Computed values

Compound & Symmetry & Case & Method & Remark & Result & experiment \\
\hline
La4BiSb3 & Pm-3m, cubic & -0.75% [001] uniaxial strain & PBE+D3(BJ) & - & strain energy per atom 0.733 meV per atom; applied uniaxial stress (σ > 0 for tension) -1.020 GPa & - \\
In2GaAlO6 & R3 & - & PBE & - & calculated smallest direct gap 2.005 eV & - \\
Ti2TaVC4 & C2/m, monoclinic & under biaxial strain of -3% in the (001) plane & SevenNet-l3i5 (machine-learned potential) & - & cell volume per atom 9.8 Å3/atom & - \\
Co2NBr & P-4m2 & - & r2SCAN & doubtful: it includes the strain energy of another functional's geometry & enthalpy of formation 0.31 eV/atom & - \\
LuF3 & P-3c1 & +3.6% uniaxial strain along [0001], other dimensions held & PBE+D3 & - & directional harmonic mean hole mass ⟨1/m_h*⟩⁻¹ 3.207 m₀ & - \\
Pb3Si3C2 & P3m1, trigonal & - & LDA & - & enthalpy of formation 0.33 eV/atom & - \\
MnFeAlAs & P21, monoclinic & +1% [100] uniaxial strain & WC & - & calculated band gap 0.00 eV & - \\
Sc2GaN3 & P-3m1, trigonal & under biaxial strain of -0.5% in the (0001) plane & PBEsol & without LO-TO splitting & highest Γ-point phonon frequency 656 1/cm & - \\
InGaO3 & R32, rhombohedral & under biaxial strain of -1% in the (0001) plane & PBEsol & - & out-of-plane strain ε_⊥ for the (0001) orientation 0.957 % & - \\
ordered Hg0.375Zn0.625Se & Pm, monoclinic & - & PET-MAD-S 1.6 (machine-learned potential) & - & cell volume per atom 25.2 Å3/atom & - \\
Cu2ZnSnSe4 & I-42m & -0.75% biaxial strain in the (100) plane & PBE+D3 & - & cell volume per atom 23.2 Å3/atom & unstrained Cu2ZnSnSe4 (I-42m): volume = 22.93 Å³/atom (diffraction) \\
Co3Ni5Ge2Si2 & P3m1, trigonal & - & PET-OMat-S (machine-learned potential) & - & B_0 197 GPa & - \\
TiSiC2 & P3m1, trigonal & - & PET-MAD-S 1.6 (machine-learned potential) & - & elastic stiffness constant C44 94.81 GPa & - \\
TaNbCo3Ga & P-6m2, hexagonal & -2.4% [0001] uniaxial strain, lateral dimensions fixed & r2SCAN & - & electronic DOS in a window of about ±0.4 eV centered on the Fermi energy 1.127 states/eV per atom & - \\
GeSi13 & R3m, rhombohedral & under biaxial strain of +2% in the (0001) plane & GFN1-xTB (tight binding) & - & directional harmonic mean hole mass ⟨1/m_h*⟩⁻¹ 0.312 m₀ & - \\
manganese(II) telluride (MnTe) & P63/mmc, hexagonal & at 2 GPa & PBE & - & mean Fermi velocity ⟨v_F⟩ 3.392 10⁵ m/s; max. atomic spin moment m_s 3.902 μB & MnTe (P63/mmc): ordered moment = 4.62 μB (for Mn, at 2 K, by neutron diffraction, on a single crystal) \\
ordered AlP0.5As0.5 & R3m, rhombohedral & - & HSEsol & - & calculated smallest direct gap 2.864 eV & - \\
K4LiAlF8 & C2/m, monoclinic & - & PBE+D4 & - & effective mass of electrons 0.61 m₀ & - \\
ferrous sulfide (FeS) & - & 2D sheet & PBEsol & without LO-TO splitting & highest Γ-point phonon frequency 425 1/cm & - \\
K2SbNbO6 & Fm-3m & - & PBEsol & - & static dielectric constant ε_0 22.2 & - \\
Pb4SnSe5 & I4/mmm & -1.6% uniaxial strain along [001] & PET-OMAD-S (machine-learned potential) & - & cell volume per atom 27.6 Å3/atom & - \\
2H-WSSe & - & under biaxial strain of +2% in the (0001) plane & r2SCAN+D3(BJ) & - & calculated smallest direct gap 1.521 eV & WSSe (alloy, P63/mmc): optical gap = 1.77 eV (1 layer, micro-photoluminescence peak) \\
BaCaNb2O6 & P4/mmm, tetragonal & - & r2SCAN & - & electronic DOS in a window of about ±0.2 eV centered on the Fermi energy 0.236 states/eV per atom & - \\
Fe3Ni6GeSi2 & P-3m1, trigonal & - & PBEsol & - & cell volume per atom 11.0 Å3/atom & - \\
Cd3SeTe2 & Imm2, orthorhombic & - & TPSS & - & directional harmonic mean hole mass ⟨1/m_h*⟩⁻¹ 0.171 m₀ & - \\
LiAg3Pd2H4 & Amm2, orthorhombic & +2% [100] uniaxial strain, lateral dimensions fixed & r2SCAN & - & average nearest-neighbor distance ⟨d_NN⟩ 1.821 Å; min. Pd–1NN distance 1.677 Å; longest Pd bond length in the first coordination shell 1.705 Å & - \\
Hg4SSeTe2 & Cm & - & PET-OMat-S (machine-learned potential) & - & cell volume per atom 32.9 Å3/atom & - \\
SnGe5O3Se3 & - & 2D sheet & PBE & - & calculated smallest direct gap 1.793 eV & - \\
Cu4OCl2 & I4/mmm, tetragonal & - & GFN1-xTB (tight binding) & - & calculated band gap 0.34 eV & - \\
GeGaSbSe4 & - & 2D sheet & PBE & - & ionisation energy 5.11 eV & - \\
magnesium metagermanate (MgGeO3) & Cm, monoclinic & under +4.5% shear between [010] and [100] & HSE06 & - & calculated smallest direct gap 1.696 eV & unstrained MgGeO3 (Pbca): optical gap = 5.68 eV (polycrystal, 295 K, diffuse reflectance) \\
CrOsO6 & P4/mbm, tetragonal & +1% (001) biaxial strain, out-of-plane dimension fixed & PET-OMat-S (machine-learned potential) & - & strain energy per atom 1.634 meV per atom; ⟨σ_∥⟩ (tension positive) 2.380 GPa & - \\